How well do first-principles methods describe TaCl4F (I-4)?

### Density
| source | value | notes |
|---|---|---|
| r²SCAN+rVV10 | 3.64 g/cm³ | calculated |
| measured | 3.57 g/cm³ | tetragonal, calculated from X-ray cell |

### Volume
| source | value | notes |
|---|---|---|
| r²SCAN+rVV10 | 25.96 Å³/atom | calculated |
| measured | 26.39 Å³/atom | diffraction |